Q: What does r2SCAN+D3(BJ) give for C₄₆H₅₄Si₂ (P-1) (under 2 GPa)?
A: The atomic volume is 8.1 Å³/atom.
Experiment gives C46H54Si2 (P-1) at ambient pressure a volume of 9.48 Å³/atom (123 K, diffraction).